DFT results

η-AuSn4 (space group Ccce, No. 68) (+0.8% (010) biaxial strain) was studied in PBEsol (remark: without LO-TO splitting), where its maximum zone-center phonon frequency (no LO-TO splitting) equals 139 cm-1.
Zn2GaPN4 (space group I-4, No. 82) (+3% (001) biaxial strain, out-of-plane dimension fixed) was studied in r²SCAN (remark: without LO-TO splitting), where its maximum zone-center phonon frequency (no LO-TO splitting) equals 830 cm-1.
ZnSnSeO6 (space group P312, No. 149) was studied in PBEsol (remark: without LO-TO splitting), where its maximum zone-center phonon frequency (no LO-TO splitting) equals 639 cm-1.
Within PBEsol, CaPdO3 (calcium palladium oxide) (space group Cmcm, No. 63) (remark: doubtful: two programs disagree under PBEsol; without LO-TO splitting) is found to have a maximum zone-center phonon frequency (no LO-TO splitting) of 622 cm-1.
Within HSE06, HfTaCSb (space group P63mc) (remark: without LO-TO splitting) is found to have a maximum zone-center phonon frequency (no LO-TO splitting) of 605 cm-1.
Within rVV10, Ca2PbBr6 (space group C2/m) (remark: without LO-TO splitting) is found to have a maximum zone-center phonon frequency (no LO-TO splitting) of 222 cm-1.
Within r²SCAN, YSc2InN4 (yttrium scandium indium nitride) (space group Cmmm, No. 65) (-0.5% (001) biaxial strain) (remark: without LO-TO splitting) is found to have a maximum zone-center phonon frequency (no LO-TO splitting) of 639 cm-1.
Th2As2Se (space group P-3m1, No. 164) was studied in LDA+SOC (remark: without LO-TO splitting), where its maximum zone-center phonon frequency (no LO-TO splitting) equals 182 cm-1.
beta-molybdenum digermanide (+1.6% [001] uniaxial strain) was studied in HSE06 (remark: without LO-TO splitting), where its maximum zone-center phonon frequency (no LO-TO splitting) equals 269 cm-1.
α-Bi2SeO5 was studied in PET-OMat-S+D3(BJ) (machine-learned potential) (remark: without LO-TO splitting), where its maximum zone-center phonon frequency (no LO-TO splitting) equals 777 cm-1.
Within PBEsol, K2HgSiSe4 (space group I-42m, No. 121) (+1.2% [001] uniaxial strain) (remark: without LO-TO splitting) is found to have a maximum zone-center phonon frequency (no LO-TO splitting) of 389 cm-1.
Within HSE06, the V-Mo-Cr compound V2MoCr (space group F-43m, No. 216) (-1.5% (001) biaxial strain) (remark: without LO-TO splitting) is found to have a maximum zone-center phonon frequency (no LO-TO splitting) of 340 cm-1.
Within PBEsol, Sb4AlP4As (space group I-4m2, No. 119) (in the In4AlP4As lattice) (remark: without LO-TO splitting) is found to have a maximum zone-center phonon frequency (no LO-TO splitting) of 499 cm-1.
Na2BaSnCl6 (sodium barium tin chloride) (space group R3, No. 146) (in the Na2SrSnCl6 lattice) was studied in r²SCAN (remark: without LO-TO splitting), where its maximum zone-center phonon frequency (no LO-TO splitting) equals 218 cm-1.
Cu2CdSnTe4 (copper cadmium tin telluride) (space group I-42m, No. 121) (+1.6% [001] uniaxial strain) was studied in LDA (remark: without LO-TO splitting), where its maximum zone-center phonon frequency (no LO-TO splitting) equals 186 cm-1. In experiments on unstrained Cu2CdSnTe4 (I-42m), the highest zone-centre phonon is 196 cm⁻¹ (powder, Raman).
Within PET-OMat-S (machine-learned potential), GaSb6P2As5 (space group R3m) (remark: without LO-TO splitting) is found to have a maximum zone-center phonon frequency (no LO-TO splitting) of 277 cm-1.
KRbAg2O4 (space group Amm2) (at 5 GPa) was studied in r²SCAN (remark: without LO-TO splitting), where its maximum zone-center phonon frequency (no LO-TO splitting) equals 619 cm-1.
Hg3ZnSeTe3 (space group Pmm2) was studied in GAM (remark: without LO-TO splitting), where its maximum zone-center phonon frequency (no LO-TO splitting) equals 143 cm-1.
the V-Zn compound VZn3 (space group Cmcm, No. 63) was studied in PBEsol (remark: without LO-TO splitting), where its maximum zone-center phonon frequency (no LO-TO splitting) equals 263 cm-1.
Within vdW-DF2, KInC2O6 (space group R-3, No. 148) (remark: without LO-TO splitting) is found to have a maximum zone-center phonon frequency (no LO-TO splitting) of 1291 cm-1.
Within LDA, Mg5Co (space group P4/mmm) (remark: without LO-TO splitting) is found to have a maximum zone-center phonon frequency (no LO-TO splitting) of 328 cm-1.
yttrium oxytelluride (space group I4/mmm, No. 139) (-0.8% (110) biaxial strain) was studied in r²SCAN (remark: without LO-TO splitting), where its maximum zone-center phonon frequency (no LO-TO splitting) equals 529 cm-1.
Within HSE06, TiNi2Si (titanium nickel silicide) (space group Fm-3m, No. 225) (remark: without LO-TO splitting) is found to have a maximum zone-center phonon frequency (no LO-TO splitting) of 311 cm-1.
Al6P5As (space group C222) was studied in GFN1-xTB (tight binding) (remark: without LO-TO splitting), where its maximum zone-center phonon frequency (no LO-TO splitting) equals 403 cm-1.